Calculated properties

Compound	Space group	System	Method	Result	measured
hexagonal ordered Hf<sub>0.5</sub>Zr<sub>0.5</sub>N	P-6m2	P replacing N (site 2 of 4), P doping level: 4.17%	r2SCAN	unit-cell parameter a 3.183 Å; lattice parameter c 21.97 Å; average bond length at the dopant site (6 nearest neighbors) 2.428 Å; lattice volume change on a per-atom basis 2.180 %	-
tetradymite-type Sb2SeTe2	R-3m	-	PBE+D3(BJ)	unit-cell parameter a 4.188 Å; lattice parameter c 29.30 Å; density 6.465 g/cm^3; nearest-neighbor distance averaged over all atoms 2.987 Å; average layer-to-layer distance 9.767 Å	a = 4.178, c = 29.896 Å (rhombohedral tetradymite, 300 K, hexagonal setting, powder XRD)
cubic GaPt	P2<sub>1</sub>3	-	PBEsol	unit-cell parameter a 4.903 Å; density 14.93 g/cm^3; nearest-neighbor distance averaged over all atoms 2.590 Å; minimum distance between any two atoms 2.590 Å	a = 4.91 Å (FeSi type, X-ray diffraction)
3C-AlN	-	-	r2SCAN	unit-cell parameter a 4.370 Å; density 3.263 g/cm^3; nearest-neighbor distance averaged over all atoms 1.892 Å; mean separation ⟨d⟩ between aluminum and its 4 closest neighbors 1.892 Å	a = 4.36 Å (zincblende); AlN (wurtzite, P63mc): density 3.3 g/cm³ (298 K)
trigonal Sn<sub>6</sub>C<sub>5</sub>Ge	P3m1	Ga replacing Sn (site 3 of 6), Ga doping level: 16.7%	r2SCAN+rVV10	unit-cell parameter a 3.553 Å; lattice parameter c 18.64 Å; average bond length at the dopant site (3 nearest neighbors) 2.077 Å; lattice volume change on a per-atom basis -3.780 %	-
BN	F-43m	Al substituting for B, 1 in 27	PBE	unit-cell parameter a 3.658 Å; average bond length at the dopant site (4 nearest neighbors) 1.757 Å; lattice volume change on a per-atom basis 2.716 %	-
demicheleite-(Br) (BiSBr)	Pnma	-	r2SCAN+D3(BJ)	unit-cell parameter a 8.236 Å; b-axis lattice constant 4.059 Å; lattice parameter c 9.857 Å	a = 8.155, b = 4.064, c = 9.86 Å (powder X-ray diffraction, on the paper's own axes)
tetragonal NiLaSi	I4<sub>1</sub>md	-	PBE	unit-cell parameter a 4.192 Å; lattice parameter c 14.01 Å; density 6.088 g/cm^3; nearest-neighbor distance averaged over all atoms 2.607 Å; minimum distance between any two atoms 2.371 Å	a = 4.178, c = 14.066 Å (powder XRD)